First-principles data

We ran GGA-PBEsol on B2 PtHf and found that its a-axis lattice constant is 3.295 angstrom, its D_calc is 17.34 g/cm³ and its mean NN distance is 2.854 angstrom. Experiment gives it a = 3.23 Å (diffraction). We ran GGA-PBEsol on monoclinic NbTaSb2O10 (Pm) and found that its a-axis lattice constant is 6.751 angstrom, its lattice parameter b is 3.823 angstrom, its unit-cell parameter c is 7.752 angstrom, its D_calc is 5.860 g/cm³, its mean NN distance is 1.930 angstrom and its conventional unit cell angle β is 106.4 deg. We ran GGA-PBE on tetragonal In2PAs (I-42d) and found that its a-axis lattice constant is 6.072 angstrom, its unit-cell parameter c is 12.13 angstrom, its D_calc is 4.985 g/cm³, its mean NN distance is 2.608 angstrom, its shortest As nearest-neighbour distance is 2.670 angstrom and its maximum first-shell bond length around arsenic is 2.670 angstrom. When marcasite FeS2 (Pnnm) (-1% biaxial strain in the (001) plane) is calculated with DFT-LDA, the a-axis lattice constant is 4.304 angstrom, the lattice parameter b is 5.256 angstrom, the unit-cell parameter c is 3.345 angstrom, the D_calc is 5.264 g/cm³, the mean NN distance is 2.162 angstrom and the shortest Fe nearest-neighbour distance is 2.162 angstrom. Measurements on FeS2 (marcasite, Pnnm) find a = 4.447, b = 5.429, c = 3.385 Å (single crystal, 160 K, Pnnm setting, single-crystal X-ray diffraction, on the paper's own axes). Measurements on unstrained FeS2 (marcasite, Pnnm) find a density of 4.8 g/cm³. When rutile WO2 (P42/mnm) is calculated with GGA-PBE, the a-axis lattice constant is 4.997 angstrom, the unit-cell parameter c is 2.700 angstrom, the D_calc is 10.63 g/cm³ and the mean NN distance is 1.982 angstrom. As measured, WO2 (MoO2 type, monoclinic, P21/c) has a density of 10.82 g/cm³ (X-ray). We ran GGA-PBEsol on fluorite-type LaH2 (Fm-3m) and found that its a-axis lattice constant is 5.592 angstrom, its D_calc is 5.354 g/cm³ and its mean NN distance is 2.421 angstrom. In the lab, LaH2 (Fm-3m) shows a = 5.667 Å (fluorite, X-ray diffraction) and a density of 5.14 g/cm³ (fcc). We ran DFT-LDA on tetragonal Ti4YCa2LiO12 (I4/mmm) (at 4 GPa) and found that its a-axis lattice constant is 5.342 angstrom, its unit-cell parameter c is 15.09 angstrom, its D_calc is 4.315 g/cm³, its mean NN distance is 2.029 angstrom and its average Y-site bond length (12 nearest neighbors) is 2.626 angstrom. When orthorhombic Ti3HfC2N2 (Pmm2) (+3% uniaxial strain along [010]) is calculated with GGA-PBEsol, the a-axis lattice constant is 3.059 angstrom, the lattice parameter b is 4.447 angstrom, the unit-cell parameter c is 6.126 angstrom, the D_calc is 7.454 g/cm³, the mean NN distance is 2.142 angstrom and the shortest C nearest-neighbour distance is 2.113 angstrom. We ran r²SCAN on rhombohedral ZrHfS4 (R-3m) (at 6 GPa) and found that its a-axis lattice constant is 4.670 angstrom, its unit-cell parameter c is 17.24 angstrom, its D_calc is 6.091 g/cm³, its mean NN distance is 2.510 angstrom and its average S-site bond length (4 nearest neighbors) is 2.668 angstrom. When monoclinic Co3CaGe4O12 (C2) is calculated with PBE+U, the a-axis lattice constant is 10.10 angstrom, the lattice parameter b is 9.144 angstrom, the unit-cell parameter c is 5.403 angstrom and the conventional unit cell angle β is 104.3 deg. When tetragonal MnCsSb (P4/nmm) is calculated with GGA-PBEsol, the a-axis lattice constant is 4.577 angstrom, the D_calc is 5.436 g/cm³ and the mean NN distance is 3.033 angstrom. Experiment gives it a = 4.762 Å (powder, 10 K, neutron diffraction). When hexagonal AlTi4GeC2 (P-6m2) is calculated with DFT-LDA, the a-axis lattice constant is 3.025 angstrom, the unit-cell parameter c is 13.12 angstrom, the D_calc is 5.031 g/cm³ and the mean NN distance is 2.253 angstrom. We ran GGA-PBE on wurtzite ZnS (P63mc) (-1.5% biaxial strain in the (0001) plane) and found that its a-axis lattice constant is 3.789 angstrom, its unit-cell parameter c is 6.363 angstrom, its D_calc is 4.091 g/cm³, its mean NN distance is 2.338 angstrom, its shortest S nearest-neighbour distance is 2.338 angstrom and its maximum first-shell bond length around sulfur is 2.355 angstrom. In the lab, unstrained ZnS (P63mc) shows a = 3.823 Å (298 K, powder X-ray diffraction). In the lab, unstrained ZnS (wurtzite 2H, P63mc) shows a density of 4.09 g/cm³ (X-ray density). We ran GGA-PBEsol on HfMoO5 (C2/m) and found that its a-axis lattice constant is 7.709 angstrom, its lattice parameter b is 7.731 angstrom, its unit-cell parameter c is 6.925 angstrom, its D_calc is 5.976 g/cm³, its mean NN distance is 1.875 angstrom and its conventional unit cell angle β is 107.4 deg. We ran r²SCAN on rhombohedral GaInSc2O6 (R3) (+1.5% uniaxial strain along [1-100]) and found that its a-axis lattice constant is 5.338 angstrom, its unit-cell parameter c is 14.12 angstrom, its D_calc is 5.355 g/cm³, its mean NN distance is 2.022 angstrom, its shortest Ga nearest-neighbour distance is 1.952 angstrom and its maximum first-shell bond length around gallium is 2.112 angstrom. We ran r²SCAN on SnSi7C8 (P3m1) (+0.8% biaxial strain in the (0001) plane) and found that its a-axis lattice constant is 3.162 angstrom, its unit-cell parameter c is 20.61 angstrom, its D_calc is 3.827 g/cm³, its mean NN distance is 1.898 angstrom, its shortest C nearest-neighbour distance is 1.848 angstrom and its maximum first-shell bond length around carbon is 2.047 angstrom. We ran r2SCAN+D3(BJ) on rhombohedral GaInSe2 (R3m) (at 6 GPa) and found that its a-axis lattice constant is 3.755 angstrom, its unit-cell parameter c is 23.11 angstrom, its D_calc is 6.047 g/cm³, its mean NN distance is 2.496 angstrom, its shortest Se nearest-neighbour distance is 2.435 angstrom and its maximum first-shell bond length around selenium is 2.570 angstrom. When tetragonal CoPtFeMn (P4mm) is calculated with GGA-PBEsol, the a-axis lattice constant is 2.833 angstrom, the unit-cell parameter c is 6.273 angstrom, the D_calc is 12.03 g/cm³, the mean NN distance is 2.488 angstrom, the shortest Pt nearest-neighbour distance is 2.643 angstrom and the maximum first-shell bond length around platinum is 3.200 angstrom. We ran r²SCAN on tetragonal Zr3TiO8 (I4/mmm) (at 6 GPa) and found that its a-axis lattice constant is 4.986 angstrom, its unit-cell parameter c is 9.965 angstrom, its D_calc is 6.026 g/cm³, its mean NN distance is 2.128 angstrom, its shortest Ti nearest-neighbour distance is 2.113 angstrom and its maximum first-shell bond length around titanium is 2.113 angstrom. We ran rev-vdW-DF2 on WMoSe2Te2 (P3m1) and found that its a-axis lattice constant is 3.418 angstrom, its unit-cell parameter c is 27.13 angstrom, its D_calc is 8.381 g/cm³ and its mean NN distance is 2.613 angstrom. We ran GGA-PBEsol on tetragonal TiSr2N2Br2 (I4/mmm) and found that its a-axis lattice constant is 4.100 angstrom, its unit-cell parameter c is 16.25 angstrom, its D_calc is 4.997 g/cm³, its mean NN distance is 2.424 angstrom, its shortest Sr nearest-neighbour distance is 2.601 angstrom and its maximum first-shell bond length around strontium is 2.601 angstrom. When orthorhombic Ga3InP2As2 (Pmm2) (+1% biaxial strain in the (001) plane) is calculated with GGA-PBEsol, the a-axis lattice constant is 4.026 angstrom, the lattice parameter b is 4.038 angstrom, the unit-cell parameter c is 11.24 angstrom, the D_calc is 4.867 g/cm³, the mean NN distance is 2.433 angstrom and the shortest As nearest-neighbour distance is 2.450 angstrom. When ZrTi2PdSi4 (Pm) (+3% uniaxial strain along [010]) is calculated with GGA-PBEsol, the a-axis lattice constant is 4.942 angstrom, the lattice parameter b is 3.780 angstrom, the unit-cell parameter c is 6.646 angstrom, the D_calc is 5.428 g/cm³, the mean NN distance is 2.496 angstrom and the shortest Ti nearest-neighbour distance is 2.515 angstrom. We ran GGA-PBE on monoclinic Nb2TaC3 (C2/m) (Immm order) and found that its a-axis lattice constant is 5.485 angstrom, its lattice parameter b is 9.512 angstrom, its unit-cell parameter c is 3.170 angstrom, its D_calc is 9.906 g/cm³ and its mean NN distance is 2.234 angstrom. When orthorhombic Al3GaTi4 (Pmmm) (+1% biaxial strain in the (010) plane) is calculated with GGA-PBE, the a-axis lattice constant is 2.853 angstrom, the lattice parameter b is 5.601 angstrom, the unit-cell parameter c is 8.169 angstrom, the D_calc is 4.353 g/cm³, the mean NN distance is 2.799 angstrom and the shortest Ga nearest-neighbour distance is 2.800 angstrom. We ran r²SCAN on MgAl2CGe (P3m1) (at 3 GPa) and found that its a-axis lattice constant is 3.715 angstrom, its unit-cell parameter c is 6.211 angstrom, its D_calc is 3.645 g/cm³ and its mean NN distance is 2.259 angstrom. When ZrTiN (Cmmm) (+1% uniaxial strain along [010]) is calculated with GGA-PBE, the a-axis lattice constant is 7.014 angstrom, the lattice parameter b is 7.749 angstrom, the unit-cell parameter c is 3.167 angstrom, the D_calc is 5.907 g/cm³, the mean NN distance is 2.159 angstrom and the shortest N nearest-neighbour distance is 2.107 angstrom. We ran GGA-PBE on tetragonal InTlCu2Se4 (I-4) (-2.4% uniaxial strain along [001]) and found that its a-axis lattice constant is 5.966 angstrom, its unit-cell parameter c is 11.64 angstrom, its D_calc is 6.107 g/cm³, its mean NN distance is 2.503 angstrom, its shortest Cu nearest-neighbour distance is 2.436 angstrom and its maximum first-shell bond length around copper is 2.445 angstrom. We ran DFT-LDA on orthorhombic Ti3TaSi4 (Pmmm) (+2.4% biaxial strain in the (100) plane) and found that its a-axis lattice constant is 3.449 angstrom, its lattice parameter b is 4.379 angstrom, its unit-cell parameter c is 7.708 angstrom, its D_calc is 6.231 g/cm³, its mean NN distance is 2.578 angstrom and its shortest Ta nearest-neighbour distance is 2.614 angstrom. When hexagonal MoSSe (P-6m2) (-0.8% uniaxial strain along [1-100]) is calculated with PBE+D3(BJ), the a-axis lattice constant is 3.193 angstrom, the unit-cell parameter c is 12.41 angstrom, the D_calc is 6.243 g/cm³, the mean NN distance is 2.458 angstrom, the shortest Se nearest-neighbour distance is 2.510 angstrom and the maximum first-shell bond length around selenium is 2.516 angstrom. We ran GGA-PBEsol on orthorhombic Nb4CP3 (Pmmm) and found that its a-axis lattice constant is 3.393 angstrom, its lattice parameter b is 4.898 angstrom, its unit-cell parameter c is 7.103 angstrom, its D_calc is 6.704 g/cm³, its mean NN distance is 2.363 angstrom and its shortest C nearest-neighbour distance is 2.218 angstrom. When ilmenite-type SnCdO3 is calculated with GGA-PBEsol, the a-axis lattice constant is 5.493 angstrom, the unit-cell parameter c is 14.99 angstrom, the D_calc is 7.098 g/cm³, the mean NN distance is 2.095 angstrom, the shortest Cd nearest-neighbour distance is 2.227 angstrom and the maximum first-shell bond length around cadmium is 2.460 angstrom. In the lab, SnCdO3 (R-3) shows a = 5.453, c = 14.96 Å. In the lab, SnCdO3 (perovskite type, Pnma) shows a density of 7.615 g/cm³ (X-ray cell volume).